PBE+D3(BJ) gives a neutral tellurium monovacancy (V_Te) in WSTe [P-6m2, #187] (24-atom simulation cell) a calculated occupied-unoccupied gap of 0.000 eV.

DFT-PBE predicts that the (100) surface of YSc2InN4 [I-4m2] (11.7 Å film) has a VBM depth below vacuum of 3.7 eV.

Experimentally, GaAl2N3 (alloy, P63mc) has a band gap of 4.87 eV (film, optical transmittance and reflectance). HSE06@PBE predicts that gallium-site boron (B_Ga) (site 1 of 2) in GaAl₂N₃ [R3, #146] (1 out of 8) has a calculated widest gap in the density of states around EF of 4.598 eV and a calculated occupied-unoccupied gap of 4.598 eV.

DFT (LDA) gives RuPtNi₄Si₆ [I-42m, #121] (remark: doubtful: the cell and its end members may not have kept one structure) a ΔE_mix vs. P-4m2 PtNi₂Si₃ and P-4m2 RuNi₂Si₃ of -2.212 meV/atom.

SCAN predicts that a nanosheet of ordered In₀.₅Ga₀.₅Se₀.₅Te₀.₅ [R3m, #160] (2L) (remark: doubtful) has a VBM depth below vacuum of 5.4 eV.

revTPSS gives a neutral Ti vacancy (site 2 of 3) in Ti5C2N3 [R-3m] (40-atom cell, from the pure elements) (remark: doubtful: it includes the strain energy of another functional's geometry) a defect formation energy of 4.2 eV.

PBEsol+D3 predicts that the T2-MgAl₂C₂ (10-11) surface (film 5.2 angstroms in thickness) has a VBM depth below vacuum of 3.7 eV.

r2SCAN+SOC gives a neutral niobium-on-aluminum antisite defect (Nb_Al) in TiNbRu₄Al₂ [R-3m, #166] (32-atom simulation cell) (remark: doubtful) a density of states N(E) averaged over approximately EF ± 0.4 eV of 0.277 states/eV per atom.

DFT-PBEsol gives Fe₃Co₄Ni₅ [Pmm2, #25] a formation energy of 0.0 eV/atom.

DFT-PBE predicts that the (100) surface of InGaAs2 [Pmn21] (8.3 Å film) has an electron affinity (EA) of 3.7 eV.

DFT-PBEsol predicts that B2 AlCo [Pm-3m, #221] (remark: doubtful) has a density of states N(E) averaged over approximately EF ± 0.4 eV of 0.427 states/eV per atom.

DFT-PBE predicts that boron-site phosphorus (P_B) in orthorhombic RuB₂ (1 out of 16) (remark: doubtful: it includes the strain energy of another functional's geometry) has a ΔE_sub of 1.5 eV.

DFT-PBEsol gives the (11-20) surface of WSiC2 [P63mc] (7.7 Å film) a density of states N(E) averaged over approximately EF ± 0.2 eV of 0.301 states/eV per atom.

MACE-MPA-0 (machine-learned potential) gives the (11-20) surface of TiP-type ZrAs [P63/mmc] (3.8 Å film) (remark: doubtful) a surface energy γ of 1.1 J/m2.

PET-OMAD-S (machine-learned potential) gives a neutral interstitial boron atom (Bᵢ) in WC-type TaAs (As-rich environment, 36 atoms per supercell) a defect formation energy of 2.0 eV.

In experiments on bulk MgO (Fm-3m), the band gap is 7.8 eV. hybrid DFT (HSE06) predicts that the wurtzite MgO (10-10) surface [P6₃mc, #186] (film 8.6 angstroms in thickness) has a calculated smallest valence-to-conduction band gap at the same k-point of 4.471 eV.

PET-OMat-S (machine-learned potential) gives CoCuGaAs [Pmn2₁, #31] a bulk modulus K of 114 GPa.

DFT-PBE gives the phenacite-type Ge₃N₄ (0001) surface (film 4.6 angstroms in thickness) a calculated smallest valence-to-conduction band gap at the same k-point of 0.471 eV.

SevenNet-0+D3(BJ) (machine-learned potential) gives Li3PSe4 [I-42m] a bulk modulus K of 26 GPa.

PBE+D3(BJ) predicts that a nanosheet of Sb₂Se₃ [Pnma, #62] (2L) has a harmonic mean of the directional hole effective masses of 0.800 mₑ.

HSE06@PBE gives the ordered Mg₀.₅Zn₀.₅O (11-20) surface [R3m, #160] (film 8.2 angstroms in thickness) a VBM depth below vacuum of 7.0 eV.

DFT (r2SCAN) gives CdMg₄ZnO₆ [P1, #1] (remark: doubtful: it includes the strain energy of another functional's geometry) a ΔE_mix vs. R3 CdZn₅O₆ and R3 CdMg₅O₆ of -2.527 meV/atom.

HSEsol predicts that a nanosheet of tetradymite-type Sb₂SeTe₂ [R-3m, #166] (1L) has an electron affinity (EA) of 4.3 eV.

DFT-PBE predicts that the α-LiAlO₂ (11-20) surface [R-3m, #166] (film 7.1 angstroms in thickness) has a calculated band gap of 3.3 eV.

DFT (r2SCAN) gives Mg2AlTaO6 [Fm-3m] (remark: doubtful) a harmonic mean of the directional hole effective masses of 1.387 mₑ.

As measured, BN (cubic, F-43m) has an electron affinity of -0.3 eV. revPBE predicts that the (11-20) surface of w-BN [P63mc] (6.4 Å film) has an electron affinity (EA) of 2.7 eV.

DFT (r2SCAN) gives a nanosheet of W₂MoTeS₃Se₂ (remark: doubtful) a VBM depth below vacuum of 5.2 eV.

HSEsol gives gallium-site lead (Pb_Ga) (next to 1 In and 3 Se) in ordered In₀.₂₅Ga₀.₇₅Se₀.₅S₀.₅ [P3m1, #156] (1 out of 12) a calculated occupied-unoccupied gap of 0.000 eV.

DFT (r2SCAN) predicts that the WMoN (100) surface [I-4m2, #119] (film 4.2 angstroms in thickness) has a density of states N(E) averaged over approximately EF ± 0.2 eV of 0.797 states/eV per atom.

PBE+D3 gives a neutral magnesium monovacancy (V_Mg) in KMgH₃ [Pm-3m, #221] (40-atom supercell, elemental reference states) a defect formation energy of 5.5 eV.

Experimentally, the (001) surface of KCl (Fm-3m) has a surface energy of 0.11 J/m² ((001) face, extrapolated to 0 K, cleavage or contact angle). DFT-PBE gives the KCl (001) surface (film 12.5 angstroms in thickness) (remark: doubtful: it includes the strain energy of another functional's geometry) a surface energy γ of 0.2 J/m2.

DFT (LDA) gives the (100) surface of LiFeAs [P4/nmm] (3.7 Å film) (remark: doubtful: it includes the strain energy of another functional's geometry) a surface energy γ of 1.6 J/m2.